Computed values

AuIn3P2Se2 (#115)
functional: OFR2
formation energy: -0.31 eV/atom

CuAl2Se3I (#8), under an applied pressure of 8 GPa
functional: PBEsol
remark: doubtful
static dielectric constant: 9.3

Sr2HfS4 (Pbam)
functional: PET-OMAD-S (machine-learned potential)
formation energy: -1.95 eV/atom

Sn7Ge (#121)
functional: HSE06
formation energy: 0.15 eV/atom

CaAu2Si2 (#139)
functional: PBEsol
resistivity times mean free path, ρλ (along c): 12.58 10⁻¹⁶ Ω m²

orthorhombic-II HfO2, +2.4% equibiaxial strain in (001), other strain components zero
functional: r²SCAN+SOC
energy relative to the unstrained cell: 19.58 meV/atom
mean in-plane stress, positive in tension: 12.40 GPa

KBiSeTe (#160)
functional: HSEsol
volume: 32.6 Å³/atom

CoSn2 (#225), under biaxial strain of -0.5% in the (001) plane
functional: WC
volume: 19.0 Å³/atom
expt.: unstrained CoSn2 (I4/mcm): volume 18.42 Å³/atom (diffraction)

YCuZn (#12)
functional: r2SCAN
calculated band gap: 0.00 eV

MgMoRuIr (F-43m), on the lattice of MgTaRuIr
functional: TPSS
magnetic moment: 0.00 μB/atom

Li4MgN2 (#166)
functional: r2SCAN
calculated smallest direct gap: 0.628 eV

VNbMo4 (#164)
functional: PBEsol
remark: doubtful
density of states within about 0.2 eV of the Fermi level: 0.508 states/eV per atom

Rb2NaIrF6 (#225)
functional: HSE06
calculated smallest direct gap: 4.512 eV

NbF4 (I4/mmm), -2% uniaxial strain along [100]
functional: r²SCAN+rVV10+SOC
density of states within about 0.2 eV of the Fermi level: 0.489 states/eV per atom
energy relative to the unstrained cell: 5.536 meV/atom
uniaxial stress, positive in tension: -6.915 GPa

AgAl4 (#166)
functional: HSEsol
volume: 16.2 Å³/atom

Ti4MoWAl6 (C2/m)
functional: optB88-vdW
density of states within about 0.4 eV of the Fermi level: 0.626 states/eV per atom

TiIrAgAl6 (#99), at the lattice parameters of TiIrCuAl6
functional: WC
calculated band gap: 0.00 eV

half-Heusler NbIrGe
functional: MACE-MPA-0 (machine-learned potential)
remark: without LO-TO splitting
highest zone-center phonon: 170 cm-1

MoP2 (C2/m), +3% biaxial strain in the (001) plane
functional: r2SCAN
remark: without LO-TO splitting
highest zone-center phonon: 427 cm-1

AuGeAs (#156)
functional: LDA+SOC
density of states within about 0.2 eV of the Fermi level: 0.449 states/eV per atom
mean Fermi velocity: 9.788 10⁵ m/s

SnSi3CGe3 (Pm)
functional: SevenNet-0 (machine-learned potential)
bulk modulus: 61 GPa

Ti2MoCu (#123)
functional: PBEsol
formation energy: -0.15 eV/atom

HgZn2SeTe2 (#44)
functional: PET-MAD-S 1.6+D3(BJ) (machine-learned potential)
remark: without LO-TO splitting
highest zone-center phonon: 201 cm-1

MgHfAg4 (#65), under an applied pressure of 3 GPa
functional: r2SCAN
longest distance from Hf to its first shell of neighbours: 2.952 Å
change in volume: -2.596 %